beta-zinc diphosphide in P2$_{1}$/c was studied in r2SCAN shifted to the HSE06 gap, where its refractive index (589 nm, 7° from c) equals 3.08, its n (E ∥ b, λ = 589 nm) equals 3.17 and its n (λ = 589 nm, E nearly ⊥ bc) equals 3.23. Experiment gives ZnP2 (P41212) a refractive index of 3.28 (single crystal, at 632.8 nm, in the basal plane, 293 K). Within r2SCAN+rVV10 shifted to the HSE06 gap, TlPaS3 in R-3, No. 148 is found to have an ordinary index n$_{o}$ at 589 nm (E ⊥ c) of 3.03 and a n (E ∥ c, λ = 589 nm) of 2.85. Within r2SCAN shifted to the HSE06 gap, α-LiUO$_{2}$(AsO$_{4}$) in P$\bar{1}$ is found to have a principal refractive index at 589 nm (38° from a) of 1.79, a refractive index at 589 nm in a direction 35° from the b axis of 1.82 and a refractive index (589 nm, 52° from c) of 1.86. AgPdO$_{2}$ in I4$_{1}$22 was studied in r2SCAN shifted to the HSE06 gap, where its ordinary index n$_{o}$ at 589 nm (E ⊥ c) equals 2.32 and its n (E ∥ c, λ = 589 nm) equals 2.36. Within r2SCAN shifted to the HSE06 gap, TlCu$_{2}$O$_{4}$ in C2/c is found to have an index of refraction for 589 nm light polarized perpendicular to the bc-plane of 2.47, a n (E ∥ b, λ = 589 nm) of 3.39 and a n (E ∥ c, λ = 589 nm) of 3.15. CaYbI$_{4}$ in P2/m was studied in r2SCAN+rVV10 shifted to the HSE06 gap, where its n(589 nm, E ⊥ ab) equals 1.90, its n (E ∥ b, λ = 589 nm) equals 1.98 and its index of refraction for a-polarized light (589 nm) equals 1.98. KSr$_{2}$YBr$_{8}$ in P2/m was studied in r2SCAN+rVV10 shifted to the HSE06 gap, where its refractive index (589 nm, 28° from c) equals 1.75, its principal refractive index at 589 nm (28° from a) equals 1.77 and its n (E ∥ b, λ = 589 nm) equals 1.78. Na$_{2}$TlNp$_{3}$Te$_{6}$ in C2/m was studied in r2SCAN+rVV10 shifted to the HSE06 gap, where its refractive index (589 nm, 24° from c) equals 2.98, its n (E ∥ b, λ = 589 nm) equals 3.59 and its principal refractive index at 589 nm (39° from a) equals 4.11. Within r2SCAN+rVV10 shifted to the HSE06 gap, C5H5O3N in P-1 is found to have a principal refractive index at 589 nm (50° from a) of 1.48, a refractive index at 589 nm in a direction 31° from the b axis of 1.81 and a refractive index (589 nm, 53° from c) of 1.90. PrZr$_{2}$F$_{11}$ in Ibam was studied in r2SCAN shifted to the HSE06 gap, where its index of refraction for a-polarized light (589 nm) equals 1.51, its n (E ∥ b, λ = 589 nm) equals 1.51 and its n (E ∥ c, λ = 589 nm) equals 1.50. Within r2SCAN+U shifted to the HSE06 gap, CdMn$_{2}$TiO$_{6}$ in R3 is found to have an ordinary index n$_{o}$ at 589 nm (E ⊥ c) of 3.82 and a n (E ∥ c, λ = 589 nm) of 3.27. RbLiBi2Mo4O16 in C2/c was studied in r2SCAN shifted to the HSE06 gap, where its n (E ∥ b, λ = 589 nm) equals 2.25, its refractive index (589 nm, 18° from c) equals 2.26 and its principal refractive index at 589 nm (21° from a) equals 2.32. Within r2SCAN shifted to the HSE06 gap+SOC, AgBiP$_{2}$S$_{6}$ in P$\bar{1}$ is found to have a refractive index at 589 nm in a direction 39° from the b axis of 3.19, a principal refractive index at 589 nm (20° from a) of 3.36 and a refractive index (589 nm, 42° from c) of 3.41. Within r2SCAN+rVV10 shifted to the HSE06 gap, Ba2Ge2Se5 in Pnma is found to have an index of refraction for a-polarized light (589 nm) of 3.06, a n (E ∥ b, λ = 589 nm) of 3.27 and a n (E ∥ c, λ = 589 nm) of 2.93. Pa2VO6 in Pnnm was studied in r2SCAN shifted to the HSE06 gap, where its index of refraction for a-polarized light (589 nm) equals 2.49, its n (E ∥ b, λ = 589 nm) equals 2.48 and its n (E ∥ c, λ = 589 nm) equals 3.16. Within r2SCAN+rVV10 shifted to the HSE06 gap, ZrSnSe$_{3}$S in Pmn2$_{1}$ is found to have an index of refraction for a-polarized light (589 nm) of 4.48, a n (E ∥ b, λ = 589 nm) of 3.64 and a n (E ∥ c, λ = 589 nm) of 3.03.